Sb in P6_3/mmc was studied in PBE, where its mean atomic volume equals 30 Å^3/atom. As measured, it has a volume of 25.11 Å³/atom (diffraction).
ScTaO4 in P-4m2 was studied in LDA, where its mean atomic volume equals 10 Å^3/atom.
Co3Pd in R-3m (-1% biaxial strain in the (0001) plane) was studied in EAM (force field), where its mean atomic volume equals 12 Å^3/atom.
Within r2SCAN, L10 TiAl (at 6 gigapascals) is found to have a mean atomic volume of 15 Å^3/atom.
Sr2ScNbO6 in I4/m was studied in SevenNet-l3i5 (machine-learned potential), where its mean atomic volume equals 14 Å^3/atom.
Within PET-MAD-S 1.6 (machine-learned potential), Ta5TiC6 in C2/m ((001)-plane biaxial strain: +3%) is found to have a mean atomic volume of 11 Å^3/atom.
Within rev-vdW-DF2, WNbO4 in Cmmm ((001)-plane biaxial strain: +4.5%) is found to have a mean atomic volume of 12 Å^3/atom.
Ga4N3Bi in P-4m2 was studied in SevenNet-l3i5 (machine-learned potential), where its mean atomic volume equals 16 Å^3/atom.
Zn4S3Se in P3m1 was studied in PBEsol, where its mean atomic volume equals 20 Å^3/atom.
Within PBE, CsCl-type TiRu is found to have a mean atomic volume of 15 Å^3/atom. Experimentally, TiRu (Pm-3m) has a volume of 14.42 Å³/atom (diffraction).
Within PBEsol, InGa2AlO6 in R3 ((0001)-plane biaxial strain: -1.2%) is found to have a mean atomic volume of 10 Å^3/atom.
MoTiCr2N4 in P2/m was studied in MACE-MPA-0 (machine-learned potential), where its mean atomic volume equals 9 Å^3/atom.
Within CHGNet 0.3.0+D3(BJ) (machine-learned potential), epsilon-InSe ((0001)-plane biaxial strain: -1%) is found to have a mean atomic volume of 29 Å^3/atom.
Within PET-OMat-S (machine-learned potential), Pt in Fm-3m (at 6 GPa) is found to have a mean atomic volume of 15 Å^3/atom. In experiments on Pt (Fm-3m) at ambient pressure, the volume is 15.09 Å³/atom (diffraction).
Within PBE, Fe2Co21B6 in Fm-3m is found to have a mean atomic volume of 10 Å^3/atom.
Within PBE, Sm2Co12TlSn11 in P-6m2 is found to have a mean atomic volume of 17 Å^3/atom.
purple plague (AuAl2) (at 5 gigapascals) was studied in r2SCAN, where its mean atomic volume equals 17 Å^3/atom. Measurements on AuAl2 (Fm-3m) at ambient pressure find a volume of 18.00 Å³/atom (diffraction).
ZrSSe in R3m was studied in GFN1-xTB (tight binding) (remark: doubtful: it relaxed to a cell whose proportions differ from the given one's by over 8%), where its mean atomic volume equals 22 Å^3/atom.
HfZrO4 in Pmmn (+1% uniaxial strain along [100]) was studied in SevenNet-0 (machine-learned potential), where its mean atomic volume equals 12 Å^3/atom.
Within PBE, TaN in P-62m ((10-10)-plane biaxial strain: +0.75%) is found to have a mean atomic volume of 12 Å^3/atom. Experimentally, unstrained TaN (P-62m) has a volume of 11.34 Å³/atom (diffraction).
Si2CO6 in C2 (at 6 gigapascals) was studied in SevenNet-l3i5 (machine-learned potential), where its mean atomic volume equals 10 Å^3/atom.
Within LDA, Zr6NiTe2 in P-62m (-1.6% biaxial strain in the (10-10) plane) is found to have a mean atomic volume of 20 Å^3/atom.
Within PBE, LuCo6Ge6 in P6/mmm is found to have a mean atomic volume of 13 Å^3/atom.
InSeBr in Pnma was studied in PBE+D3(BJ), where its mean atomic volume equals 31 Å^3/atom.